crystal & symmetry & system & functional & average volume per atom [Å3/atom] & experiment \\
\hline
indium monosulfide (InS) & P$\bar{3}$m1, trigonal & - & r²SCAN+D3(BJ) & 26.4 & InS (Pnnm): volume 23.29 Å³/atom (diffraction) \\
Al6 Ni1 Rh1 W4 & P$\bar{3}$m1, trigonal & - & r²SCAN & 13.9 & - \\
Ge1 W1 Zr1 & I4/mmm, tetragonal & - & MACE-MPA-0 (machine-learned potential) & 17.9 & - \\
Kr & Im-3m & at 1.5 GPa & PET-OMAD-S+D3(BJ) (machine-learned potential) & 38.6 & - \\
Cu1 Ir1 Se4 Sn1 & Imma, orthorhombic & - & GGA-PBEsol & 21.5 & - \\
Cu1 F6 Mo1 & P$\bar{3}$, trigonal & - & GGA-PBEsol & 13.4 & - \\
Fe2 Ta4 Ti1 V1 & P4/mmm, tetragonal & - & r²SCAN & 15.2 & - \\
Hg2 Mg1 Te6 Zn3 & C2, monoclinic & +1.6% (001) biaxial strain & r²SCAN & 31.9 & - \\
C12H12N2S2 & P-1 & at 3 GPa & LDA & 8.2 & - \\
NaPbMnH6 & F-43m & - & BEEF-vdW & 11.2 & - \\
F1 Mo1 Te2 & R$\bar{3}$m, rhombohedral & - & PET-OMat-S (machine-learned potential) & 22.9 & - \\
antimony (Sb) & Im$\bar{3}$m, cubic & - & SCAN & 26.3 & Sb (R-3m): volume 30.20 Å³/atom (diffraction) \\
C$_{10}$H$_{10}$Cl$_2$HgN$_6$O$_2$ & P$\bar{1}$, triclinic & external pressure of 3 GPa & rVV10 & 9.7 & C10H10Cl2HgN6O2 (P-1) at ambient pressure: volume 11.54 Å³/atom (298 K, diffraction) \\
La2IrIn8 & P4/mmm & -2% uniaxial strain along [110] & r²SCAN & 25.1 & unstrained La2IrIn8 (P4/mmm): volume 24.79 Å³/atom (293 K, diffraction) \\
As2 Na1 O7 Sc1 & C2, monoclinic & +2% (001) biaxial strain & r²SCAN & 13.4 & - \\
L12 Pd$_3$Sn & Pm$\bar{3}$m, cubic & - & GGA-PBEsol & 15.7 & volume 15.61 Å³/atom (diffraction) \\
Co1 Pd4 Pt3 & C2/m, monoclinic & - & GGA-PBEsol & 14.3 & - \\
Al5GaN5As & P1 & +2.4% biaxial strain in the (001) plane & GGA-PBEsol & 12.5 & - \\
AgAuPbO2 & C2/c & - & MACE-MPA-0 (machine-learned potential) & 18.6 & - \\
Ba1 Cu4 P2 & R$\bar{3}$m, rhombohedral & - & PET-OMat-S (machine-learned potential) & 16.8 & - \\
Hf2 Pt3 Si4 & P$\bar{3}$m1, trigonal & - & SCAN & 17.5 & - \\
C1 Mo1 N5 Nb1 W4 & Pm, monoclinic & - & HSE06 & 10.2 & - \\
As1 C1 Hf2 & P6$_3$/mmc, hexagonal & +2% (0001) biaxial strain & HSE06 & 16.2 & - \\
Ga3 Se2 & R$\bar{3}$m, rhombohedral & - & GGA-PBEsol & 20.4 & - \\